Q: What does DFT (PBE) give for zinc-blende silicon carbide (+3% biaxial strain in the (001) plane)?
A: The volume is 11.0 Å³/atom.
Experiment gives unstrained SiC (F-43m) a volume of 10.35 Å³/atom (diffraction).

Q: What does DFT (PBE) give for niobium arsenide (space group I41md)?
A: The volume is 17.8 Å³/atom.
When it is measured, the volume is 17.39 Å³/atom (diffraction).